tetragonal Hf<sub>2</sub>GeSiO<sub>8</sub> (I-4, no. 82) by DFT (LDA) → ρ 8.307 g/cm³, average nearest-neighbor distance 1.783 Å, a 4.760 Å
orthorhombic Pt<sub>4</sub>Pd<sub>2</sub>GeSi<sub>2</sub> (Immm, no. 71), +1.5% uniaxial deformation along [010] by DFT-r2SCAN → atomic volume 15.9 Å³ per atom
orthorhombic IrSbS (Pmn2<sub>1</sub>, no. 31) by GW (G0W0@PBEsol) → calculated VBM–CBM gap 1.13 eV
orthorhombic Ga<sub>3</sub>Sb<sub>2</sub>As (Imm2, no. 44) by PET-MAD-S 1.6 (machine-learned potential) → G<sub>Hill</sub> 33.48 GPa, E<sub>VRH</sub> 83.08 GPa, Poisson's ratio (Voigt–Reuss–Hill average) 0.241, Vickers hardness (empirical model) 5.056 GPa, longitudinal sound speed in the polycrystalline material 4.237 km s⁻¹, transverse wave speed c<sub>T</sub> in a polycrystalline solid 2.477 km s⁻¹
monoclinic Fe-Co-Ni compound Fe<sub>4</sub>CoNi (Pm, no. 6) by DFT-r2SCAN (remark: doubtful: it includes the strain energy of another functional's geometry) → formation enthalpy -0.05 eV per atom
Al2InN3 (P-3m1), +2% biaxial strain in the (0001) plane by DFT-PBE → a 3.088 Å, lattice parameter c 7.475 Å, ρ 5.672 g/cm³, average nearest-neighbor distance 2.138 Å, shortest center-to-vertex distance in the Al coordination polyhedron 2.097 Å, maximum distance from Al to its first-shell neighbors 2.129 Å
sulvanite Cu3NbS4 (P-43m), +2% uniaxial strain along [001], other dimensions held by DFT-r2SCAN → lowest ω<sub>opt</sub>(Γ) (< 0 if imaginary) 75.54 cm-1
tetragonal hafnium zirconium niobium sulfide Hf<sub>2</sub>ZrNbS<sub>8</sub> (P-42m, no. 111), at 5 gigapascals by MACE-MPA-0 (machine-learned potential) → atomic volume 19.6 Å³ per atom
Cu (Fm-3m) by DFT-PBEsol → ρ 9.395 g/cm³, average nearest-neighbor distance 2.514 Å, a 3.555 Å, average Cu-site bond length (12 nearest neighbors) 2.514 Å [lab value: density = 8.92 g/cm³ (annealed), a = 3.615 Å (fcc)]
Ru4SiGe3 (R3), on the lattice of Co4SiGe3 by DFT-PBEsol → G<sub>Hill</sub> 172.5 GPa, E<sub>VRH</sub> 461.1 GPa, elastic stiffness constant C<sub>11</sub> 715.6 GPa, elastic stiffness constant C<sub>12</sub> 353.9 GPa, elastic stiffness constant C<sub>13</sub> 345.3 GPa
CdZrO3 (R3c) by DFT-PBEsol → B<sub>0</sub> 175 GPa
GST-124, two-dimensional crystal, +0.5% in-plane uniaxial strain perpendicular to the shortest lattice vector by DFT-r2SCAN → calculated minimum direct energy gap 0.589 eV
CdCl2, sheet by DFT (LDA) → CBM depth below vacuum 4.29 eV
tetragonal SnSi<sub>4</sub>Ge<sub>5</sub> (I-4, no. 82), -1.6% uniaxial deformation along [001] by DFT (LDA) → calculated VBM–CBM gap 0.32 eV
tetragonal calcium tin oxide CaSnO<sub>2</sub> (P4mm, no. 99) by SevenNet-l3i5+D3(BJ) (machine-learned potential) → atomic volume 17.6 Å³ per atom
Co2Al9 (P21/c) by DFT-PBE → ρ 3.609 g/cm³, average nearest-neighbor distance 2.438 Å, a 6.204 Å, b-axis lattice constant 6.284 Å, lattice parameter c 8.544 Å, interaxial angle β in the conventional cell 94.88 degrees [lab value: density = 3.572 g/cm³ (X-ray), a = 6.213 Å (X-ray diffraction, on the paper's own axes)]
B11 TiCu, -1% uniaxial deformation along [001] by DFT-PBE → a 3.139 Å, lattice parameter c 5.862 Å, ρ 6.404 g/cm³, average nearest-neighbor distance 2.609 Å, shortest center-to-vertex distance in the Ti coordination polyhedron 2.641 Å, maximum distance from Ti to its first-shell neighbors 3.139 Å [lab value: unstrained TiCu (θ-TiCu, P4/nmm): a = 3.118, c = 5.921 Å; unstrained TiCu (amorphous): density = 6.25 g/cm³]
tetragonal scandium copper chromium sulfide ScCuCr<sub>2</sub>S<sub>4</sub> (P4/mmm, no. 123), at 5 gigapascals by DFT (LDA) → magnetization M 0.00 μ_B/atom
tetragonal dysprosium orthovanadate (I4<sub>1</sub>/amd, no. 141) by PBE+U (remark: 4f levels left out) → calculated gap between occupied and unoccupied bands at the sampled k-points (may overestimate the band gap, reported as 0 below 0.1 eV) 2.99 eV
tetragonal BiInO<sub>2</sub>S (I4mm, no. 107) by vdW-DF-cx (remark: doubtful: the gap is so narrow that the bands may be inverted) → hole effective mass (harmonic mean over directions) 0.872 mₑ
monoclinic Ga<sub>4</sub>Al<sub>2</sub>P<sub>3</sub>As<sub>3</sub> (Pm, no. 6) by DFT-PBEsol → a 6.800 Å, b-axis lattice constant 3.928 Å, lattice parameter c 9.627 Å, ρ 4.200 g/cm³, average nearest-neighbor distance 2.380 Å, interaxial angle β in the conventional cell 90.02 degrees
hexagonal cobalt monotelluride (P6<sub>3</sub>/mmc, no. 194), +1.5% equibiaxial strain in (0001), other strain components zero by MACE-MPA-0 (machine-learned potential) → lowest ω<sub>opt</sub>(Γ) (< 0 if imaginary) 61.01 cm-1
orthorhombic Ga<sub>3</sub>Al<sub>2</sub>N<sub>2</sub>Sb<sub>3</sub> (Imm2, no. 44) by PET-MAD-S 1.6 (machine-learned potential) → formation enthalpy -0.15 eV per atom
PdTa2S2Se4 (C2/m), +2% biaxial strain in the (010) plane by PBE+D3(BJ) → atomic volume 21.3 Å³ per atom
orthorhombic Ca-Ga compound Ca<sub>3</sub>Ga<sub>8</sub> (Immm, no. 71), +1% isotropic strain within the (001) plane by DFT-r2SCAN → a 4.309 Å, b-axis lattice constant 4.337 Å, lattice parameter c 25.38 Å, ρ 4.746 g/cm³, average nearest-neighbor distance 2.701 Å, shortest center-to-vertex distance in the Ca coordination polyhedron 3.235 Å
trigonal NbSi<sub>3</sub>C<sub>2</sub>Ge<sub>2</sub> (P3m1, no. 156) by DFT-PBEsol → formation enthalpy 0.11 eV per atom
orthorhombic barium strontium titanium oxide Ba<sub>2</sub>SrTi<sub>3</sub>O<sub>9</sub> (Pmm2, no. 25), +2% uniaxial deformation along [010] by rigid-ion Morse (force field) (remark: doubtful; without LO-TO splitting) → ω<sub>max</sub>(Γ) 695 cm-1
rhombohedral ScNbPSe<sub>2</sub> (R3m, no. 160), at the lattice parameters of ScNbPTe<sub>2</sub> by PBE+D3(BJ) → average nearest-neighbor distance 2.598 Å, average Se-site bond length (3 nearest neighbors) 2.638 Å
trigonal lead cadmium selenide PbCdSe<sub>2</sub> (P3m1, no. 156) by PET-OMAD-S (machine-learned potential) → lowest ω<sub>opt</sub>(Γ) (< 0 if imaginary) 13.82 cm-1
orthorhombic Co-Ag-Cu compound CoAg<sub>2</sub>Cu (Pmm2, no. 25), -1.5% isotropic strain within the (001) plane by EAM (force field) → energy difference ΔE with respect to the unstrained lattice 3.189 meV per atom, direction-averaged in-plane stress σ<sub>ip</sub> (positive for tension) -2.353 GPa
trigonal GeSi<sub>3</sub> (P3m1, no. 156), -1.5% isotropic strain within the (0001) plane by CHGNet 0.3.0 (machine-learned potential) → lowest ω<sub>opt</sub>(Γ) (< 0 if imaginary) 93.88 cm-1
monoclinic lanthanum cobalt vanadium oxide La<sub>2</sub>CoVO<sub>6</sub> (P2<sub>1</sub>/c, no. 14) by PBE+U → formation enthalpy -3.03 eV per atom